When ThBi (Pm-3m) is measured, a = 3.909 Å (quoted from Borzone et al.). Within DFT-PBEsol, ThBi [Pm-3m] is found to have a lattice constant a of 3.886 Å, a density of 12.47 g/cm³, a mean distance to the nearest neighbour of 3.366 Å and a shortest distance from Bi to another atom of 3.366 Å.
Sc7BiO4S8 [I4mm, #107] was studied in DFT-r2SCAN, where its lattice constant a equals 5.212 Å, its lattice constant c equals 26.30 Å, its density equals 3.923 g/cm³ and its mean distance to the nearest neighbour equals 2.310 Å.
Y3TiCo8 [R3m] (at 5 GPa) was studied in DFT-r2SCAN (remark: doubtful), where its lattice constant a equals 4.937 Å, its lattice constant c equals 24.08 Å, its density equals 7.704 g/cm³, its mean distance to the nearest neighbour equals 2.568 Å, its shortest distance from Ti to its first shell of neighbours equals 2.800 Å and its longest distance from Ti to its first shell of neighbours equals 3.005 Å.
Within DFT-r2SCAN, AgAuCu4 [C2/m, #12] (uniaxial strain ∥ [010]: -0.5%) is found to have a lattice constant a of 11.53 Å, a lattice constant b of 3.659 Å, a lattice constant c of 7.689 Å, a density of 11.45 g/cm³, a mean distance to the nearest neighbour of 2.593 Å and a shortest distance from Cu to its first shell of neighbours of 2.568 Å.